Tl2SiBrI5 (I4mm); MACE-MPA-0 (machine-learned potential) (remark: without LO-TO splitting); top zone-centre optical mode 284 cm^-1
rhombohedral Ni4GeSi3 (R3, no. 146); PET-OMat-S (machine-learned potential) (remark: without LO-TO splitting); top zone-centre optical mode 358 cm^-1
orthorhombic intermetallic TiCoCu (Imma, no. 74); EAM (force field) (remark: without LO-TO splitting); top zone-centre optical mode 395 cm^-1
MoSSe, atomically thin sheet, biaxial in-plane strain ε = -2%; Stillinger-Weber (force field) (remark: without LO-TO splitting); top zone-centre optical mode 489 cm^-1
GeSe (germanium selenide), atomically thin sheet; PET-OMat-S (machine-learned potential) (remark: without LO-TO splitting); top zone-centre optical mode 232 cm^-1
hexagonal Ba2H3NO6 (P-62m, no. 189), under uniaxial strain of +1% in the [0001] direction; DFT-PBEsol (remark: without LO-TO splitting); top zone-centre optical mode 3667 cm^-1
elpasolite CLLB; DFT-PBEsol (remark: without LO-TO splitting); top zone-centre optical mode 222 cm^-1
rhombohedral Sb2Te3 (antimony telluride) (R-3m, no. 166), biaxially strained by +2% in the (0001) plane, cell otherwise fixed; optB88-vdW (remark: without LO-TO splitting); top zone-centre optical mode 150 cm^-1 [measured: unstrained Sb2Te3 (rhombohedral layered tetradymite type, R-3m): highest zone-centre phonon = 165.3 cm⁻¹ (single crystal, 300 K, Raman spectroscopy)]
monoclinic Ti2V2Si3Ge (Pm, no. 6); PET-MAD-S 1.6 (machine-learned potential) (remark: without LO-TO splitting); top zone-centre optical mode 480 cm^-1
trigonal CaZrO3 (calcium zirconate) (P3m1, no. 156), (0001) in-plane biaxial strain of -2%; rigid-ion Morse (force field) (remark: without LO-TO splitting); top zone-centre optical mode 837 cm^-1
Sr2RuHfO6 (I4/m); MACE-MPA-0 (machine-learned potential) (remark: without LO-TO splitting); top zone-centre optical mode 730 cm^-1
CaAl2ZrO6 (I-42m); MACE-MPA-0+D3(BJ) (machine-learned potential) (remark: without LO-TO splitting); top zone-centre optical mode 795 cm^-1
trigonal InGa3Se2S2 (P3m1, no. 156), under uniaxial strain of +1.5% in the [1-100] direction; PBE+D3(BJ) (remark: without LO-TO splitting); top zone-centre optical mode 317 cm^-1
hexagonal Ta2WN3 (tantalum tungsten nitride) (P-6, no. 174); MACE-MPA-0 (machine-learned potential) (remark: without LO-TO splitting); top zone-centre optical mode 455 cm^-1
orthorhombic Ba3Ti2SnO9 (barium titanium tin oxide) (Cmm2, no. 35); SevenNet-l3i5 (machine-learned potential) (remark: without LO-TO splitting); top zone-centre optical mode 687 cm^-1
tetragonal Ba2InNbO6 (barium indium niobate) (P4/mmm, no. 123); SevenNet-l3i5 (machine-learned potential) (remark: without LO-TO splitting); top zone-centre optical mode 712 cm^-1
TiBiO3 (R-3); PBE+D3(BJ) (remark: without LO-TO splitting); top zone-centre optical mode 656 cm^-1
orthorhombic NaLiC2 (sodium lithium carbide) (Imm2, no. 44), (010) in-plane biaxial strain of +3%; PBE+D4 (remark: doubtful; without LO-TO splitting); top zone-centre optical mode 1865 cm^-1
tetragonal germanium dioxide; rigid-ion Morse (force field) (remark: without LO-TO splitting); top zone-centre optical mode 975 cm^-1 [measured: highest zone-centre phonon = 873 cm⁻¹ (rutile-type, 300 K, micro-Raman spectroscopy)]
orthorhombic intermetallic Ru7Co (Amm2, no. 38); PET-OMat-S (machine-learned potential) (remark: without LO-TO splitting); top zone-centre optical mode 260 cm^-1
rock-salt SnSb (Fm-3m); PW91 (remark: without LO-TO splitting); top zone-centre optical mode 72 cm^-1
hexagonal RbPb2PBr2 (P-6m2, no. 187); DFT-PBEsol (remark: without LO-TO splitting); top zone-centre optical mode 206 cm^-1
HfTiS4 (I41/amd); DFT-PBE (remark: without LO-TO splitting); top zone-centre optical mode 477 cm^-1
antifluorite magnesium plumbide; DFT-PBE (remark: without LO-TO splitting); top zone-centre optical mode 194 cm^-1
tetragonal Pb3S2Se (I4/mmm, no. 139), biaxially strained by +2.4% in the (001) plane, cell otherwise fixed; DFT-PBE (remark: without LO-TO splitting); top zone-centre optical mode 183 cm^-1
K2ClBr (R-3m), -1% biaxial strain in the (0001) plane; MACE-MPA-0+D3(BJ) (machine-learned potential) (remark: without LO-TO splitting); top zone-centre optical mode 153 cm^-1
orthorhombic ZrGeO4 (zirconium germanate) (Cmmm, no. 65); DFT-PBE (remark: without LO-TO splitting); top zone-centre optical mode 756 cm^-1 [measured: ZrGeO4 (I41/a): highest zone-centre phonon = 802 cm⁻¹ (powder, Raman spectroscopy)]
tetragonal GaSb2PAs2 (I-4m2, no. 119); PET-MAD-S 1.6 (machine-learned potential) (remark: without LO-TO splitting); top zone-centre optical mode 231 cm^-1
orthorhombic AlInNSb (Pmm2, no. 25); DFT-PBE (remark: without LO-TO splitting); top zone-centre optical mode 699 cm^-1
cubic PbNbO3 (lead niobium oxide) (Pm-3m, no. 221); SevenNet-l3i5 (machine-learned potential) (remark: without LO-TO splitting); top zone-centre optical mode 471 cm^-1
PdNiGeSi (Pm); MACE-MPA-0 (machine-learned potential) (remark: without LO-TO splitting); top zone-centre optical mode 339 cm^-1
hexagonal tungsten disilicide (P6_222, no. 180), (11-20) in-plane biaxial strain of -2%; DFT-PBEsol (remark: without LO-TO splitting); top zone-centre optical mode 451 cm^-1 [measured: WSi2 (I4/mmm): highest zone-centre phonon = 450 cm⁻¹ (film, Raman scattering)]